First-principles data

We ran r²SCAN+rVV10 on CsSnI2Br perovskite (space group P4/mmm) and found that its volume is 43.9 Å³ per atom. We ran r²SCAN on tetragonal SrCu2Sn2 (space group I4/mmm) and found that its volume is 22.2 Å³ per atom. We ran HSE06 on tetragonal La3MnPO3Te (space group P4/nmm) and found that its volume is 20.6 Å³ per atom. We ran r²SCAN on tetragonal KOsCl6 (space group I-4) and found that its volume is 29.5 Å³ per atom. When γ-silicon nitride is calculated with PBE, the volume is 8.4 Å³ per atom. When Si3N4 (P63/m) is measured, the volume is 10.40 Å³/atom (295 K, diffraction). We ran rev-vdW-DF2 on trigonal K2GeBr6 (space group P-3m1) and found that its volume is 31.4 Å³ per atom. We ran r²SCAN on Pa2Ru3Os2B4 (space group Fmmm) and found that its volume is 13.7 Å³ per atom. We ran r²SCAN on orthorhombic NpSi (space group Pnma) and found that its volume is 22.6 Å³ per atom. In experiments on it, the volume is 21.18 Å³/atom (diffraction).